Computed values

crystal, symmetry, case, measured, method, remark, result
ZrNbZn, #107, -, -, PET-MAD-S 1.6 (machine-learned potential), -, volume 18.3 Å³/atom
Cs4KCuO2S, #123, -, -, PBEsol, -, elastic constant C33 55.16 GPa; elastic constant C44 4.96 GPa; Poisson's ratio (Hill average) 0.340; longitudinal speed of sound in a polycrystal 2.935 km/s; transverse speed of sound in a polycrystal 1.445 km/s; elastic Debye temperature 151.5 K
HgZn3STe3, R3m, -, -, LDA, -, energy of formation -0.39 eV/atom
Co2AgAl, #156, +1% axial strain in the [1-100] direction, -, HSE06, -, "density of states within about 0.2 eV of the Fermi level 0.188 states/eV per atom; spin polarisation near the Fermi level -1.85 %; largest spin moment on one atom 2.346 μB; energy relative to the unstrained cell 0.547 meV/atom; uniaxial stress, positive in tension 1.336 GPa"
PtAu3, #12, (001) plane strained biaxially by +1.2%, -, SevenNet-l3i5 (machine-learned potential), -, volume 17.5 Å³/atom
CsKAg2O4, #5, -, -, LDA, -, calculated band gap 1.27 eV
AgCd2AlTe4, #121, (001) plane strained biaxially by -1.5%, -, PET-OMAD-S (machine-learned potential), -, volume 31.7 Å³/atom
TiO2, R3m, -, TiO2 (P42/mnm): volume = 10.39 Å³/atom (diffraction), LDA, -, volume 10.6 Å³/atom
Ta8MnMo, P-1, at 2.5 GPa, -, r²SCAN, -, lowest optical phonon at the zone centre (negative if imaginary) 109.8 cm⁻¹
Sr2Fe2OS2Cl2, I4/mmm, +2% uniaxial strain along [001], -, MACE-MPA-0 (machine-learned potential), without LO-TO splitting, top optical phonon 289 cm-1
chromium disilicide, #70, "ε_biax = +3% in the (001) plane, all other strains zero", -, r²SCAN+rVV10, -, "energy relative to the unstrained cell 28.90 meV/atom; mean in-plane stress, positive in tension 12.27 GPa"
Al2S2Se, #71, -, -, PBEsol, -, calculated smallest direct gap 1.333 eV
Ir3Zn, #187, in the Co3Zn lattice, -, PBEsol, -, lowest optical phonon at the zone centre (negative if imaginary) 106.6 cm⁻¹
In4NAs3, #156, P = 1.5 GPa, -, LDA, -, density of states within about 0.2 eV of the Fermi level 0.102 states/eV per atom
Mg4Zn2S4TeSe, Cm, -, -, HSE06, -, shortest distance from Se to its first shell of neighbours 2.479 Å; longest distance from Se to its first shell of neighbours 2.592 Å
SrHfN2, P4/nmm, -, -, mBEEF, -, calculated band gap 1.93 eV
Mg2BeHgS4, R3m, -, -, PET-OMat-S (machine-learned potential), -, volume 21.8 Å³/atom
Pb2ClF5, I4mm, -, -, HSE06, -, calculated smallest direct gap 3.934 eV
Ti2ZrC3, #71, in the Ti2VC3 lattice, -, LDA, -, density of states within about 0.2 eV of the Fermi level 0.134 states/eV per atom
tin carbide, #44, -, -, HSE03, -, volume 16.2 Å³/atom
chalcopyrite zinc silicon phosphide, #122, "under uniaxial strain of -3% in the [110] direction, other dimensions fixed", -, AM05, -, "energy relative to the unstrained cell 9.794 meV/atom; uniaxial stress, positive in tension -5.561 GPa"
WRu4Al3, I4/mmm, -2.25% uniaxial strain along [100], -, PBEsol+DMFT, -, largest lasting moment of a d shell in the paramagnet 0.059 μB; largest instantaneous moment of a d shell 1.419 μB; mass enhancement of the quasiparticles 1.098
ZnHgSSe, #9, -, -, PBEsol, -, bulk modulus 63 GPa
AgHg2BSe4, #82, "ε_biax = +1.6% in the (001) plane, all other strains zero", -, optPBE-vdW, -, "energy relative to the unstrained cell 3.991 meV/atom; mean in-plane stress, positive in tension 1.581 GPa"
TaNbCSn, P-3m1, on the lattice of VNbCSn, -, OFR2, -, density of states within about 0.2 eV of the Fermi level 0.393 states/eV per atom
SrCu, R-3m, "-3% uniaxial strain along [0001], other dimensions held", -, HSE06, -, lowest optical phonon at the zone centre (negative if imaginary) 71.60 cm⁻¹
Li2Al2SeTe3, #5, -, -, CAM-B3LYP, -, calculated band gap 5.91 eV
CsRbAu2H6, I-4m2, -, -, r²SCAN, -, energy of formation -0.25 eV/atom
Al5P2As2Bi, #160, (0001) plane strained biaxially by -0.5%, -, r²SCAN, -, calculated band gap 0.00 eV
Ti3Pd5, #123, (001) plane strained biaxially by +1.5%, "unstrained Ti3Pd5 (tetragonal tP8, P4/mmm): a = 3.263, c = 11.436 Å", r²SCAN, -, lattice constant a 3.325 Å; lattice constant c 11.29 Å; density 8.989 g/cm³; mean distance to the nearest neighbour 2.679 Å; shortest distance from Pd to its first shell of neighbours 2.634 Å; longest distance from Pd to its first shell of neighbours 3.325 Å
magnesium tin nitride, #8, -, -, PBEsol, without LO-TO splitting, top optical phonon 659 cm-1
In2BiSb3Te2, #1, -, -, LDA, doubtful: it includes the strain energy of another functional's geometry, energy of mixing from InSb2Te and InBi2Te in the P-1 structure -5.304 meV/atom